First-principles data

Zn2SiGeSe6 (space group R3), +1.5% uniaxial strain along [0001], other dimensions held by rVV10 -> E_strain 0.589 meV/atom, axial stress under uniaxial loading (tensile positive) 0.523 GPa
InGa2 (space group #139) by r2SCAN -> volume per atom 20.7 Å3/atom
zinc-blende cadmium sulfide (space group #216), +0.8% uniaxial strain along [111] by PBEsol (remark: doubtful) -> static dielectric constant 9.9 [expt.: unstrained CdS (P63mc): static permittivity 9.02 (300 K, for shear acoustic mode)]
ordered Sc0.25Ga0.5Al0.25N (space group #25), +3% uniaxial strain along [100] by SevenNet-l3i5 (machine-learned potential) -> volume per atom 12.3 Å3/atom
ordered HgTeSe1.5S0.5 (space group #8), +0.75% biaxial strain in the (001) plane by HSE06+D3(BJ) -> calculated energy band gap 0.88 eV
strontium magnesium tungstate (space group #2) by r2SCAN -> formation energy from the elements -3.02 eV atom⁻¹
AuPN2 (space group #122) by r2SCAN -> orientationally averaged effective hole mass (harmonic average) 1.310 m0
hafnium oxide (space group #137) by LDA -> calculated energy band gap 4.48 eV [expt.: HfO2 (phase not stated): band gap 6.0 eV]
Sc2Ga2AlN5 (space group R3m) by HISS -> calculated energy band gap 3.19 eV
Ca2ScWS3O3 (space group #1) by PET-OMAD-S (machine-learned potential) (remark: without LO-TO splitting) -> highest-frequency Γ mode without LO–TO splitting 742 cm^-1
PtGe4S2Se3 (space group #160) by HSE06 -> formation energy from the elements -0.07 eV atom⁻¹
In3BiTa4O16 (space group P1) by r2SCAN -> electron effective mass 1.36 m0
Ga3AsSb2 (space group #119) by PET-OMat-S (machine-learned potential) -> mean κ_lat (T = 300 K) 15.43 W/m·K, 300 K lattice thermal conductivity (LTC) transverse to the c axis 16.75 W/m·K, lattice contribution to the c-axis thermal conductivity at 300 K 12.79 W/m·K, mean phonon thermal conductivity κph at 300 K, excluding phonon-isotope scattering 15.67 W/m·K
RbTaAs2 (space group I-42d) by r2SCAN -> formation energy from the elements -0.35 eV atom⁻¹
Sr2AgCuAs2 (space group #187) by HSE06 (remark: without LO-TO splitting) -> highest-frequency Γ mode without LO–TO splitting 203 cm^-1
Li2CdPbO4 (space group #121) by HSE06 -> a-axis lattice constant 5.081 Å, lattice constant c 8.064 Å, ρ 6.341 g/cc, average nearest-neighbor distance ⟨dNN⟩ 2.031 Å
YMoB4 (space group P6/mmm) by PET-OMat-S (machine-learned potential) -> incompressibility 228 GPa
Ba2ScSbO6 (space group #225), +0.75% biaxial strain in the (001) plane by r2SCAN (remark: without LO-TO splitting) -> highest-frequency Γ mode without LO–TO splitting 738 cm^-1
WCu5 (space group #189), on the lattice of WRu5 by HSE06 -> density of states N(E) averaged over approximately EF ± 0.2 eV 0.298 states/eV per atom
HfSe5 (space group #63) by r2SCAN+D3(BJ) -> ρ 6.114 g/cc, average nearest-neighbor distance ⟨dNN⟩ 2.538 Å, a-axis lattice constant 3.681 Å, b-axis lattice constant 13.73 Å, lattice constant c 12.32 Å, average distance from Hf to its 8 nearest neighbors 2.721 Å
Zn3PtSn8 (space group #221) by MACE-MPA-0 (machine-learned potential) -> formation energy from the elements -0.06 eV atom⁻¹
ordered ZnSe0.5Te0.5 (space group #156) by LDA -> elastic stiffness constant C33 123.4 GPa, elastic stiffness constant C44 22.79 GPa, Poisson's ratio (Hill) 0.305, polycrystalline longitudinal elastic wave velocity vl 4.135 km s⁻¹, vt (polycrystal) 2.191 km s⁻¹, Debye temperature ΘD from the average sound velocity 252.5 K
HfCuSn (space group #186), -2% uniaxial strain along [1-100] by PBEsol (remark: without LO-TO splitting) -> highest-frequency Γ mode without LO–TO splitting 225 cm^-1
MgAlSiN3 (space group #4) by r2SCAN+rVV10 -> volume per atom 10.5 Å3/atom
GeV3C3Sn (space group #38) by HSE06 -> calculated energy band gap 0.00 eV
ordered Rb0.5Li0.5I (space group #63) by MACE-MPA-0 (machine-learned potential) (remark: without LO-TO splitting) -> highest-frequency Γ mode without LO–TO splitting 280 cm^-1
ordered ZnS0.25Te0.75 (space group #156) by PET-OMat-S (machine-learned potential) -> incompressibility 46 GPa
KCs2BP2 (space group #139) by r2SCAN -> min. optical phonon freq. at Γ (imag. as negative) -58.84 cm^-1
SrMg2Au (space group #63) by vdW-DF-C09 -> formation energy from the elements -0.48 eV atom⁻¹
Na2AgAuTe2 (space group #187) by LDA -> density of states N(E) averaged over approximately EF ± 0.2 eV 0.027 states/eV per atom
indium monosulfide (space group #166) by LDA -> calculated energy band gap 0.54 eV [expt.: InS (orthorhombic, Pnnm): band gap 1.9 eV]
BaCu2GeS4 (space group #152), at 1 GPa by AM05 -> volume per atom 20.9 Å3/atom [expt.: BaCu2GeS4 (P31) at ambient pressure: volume 21.65 Å³/atom (diffraction)]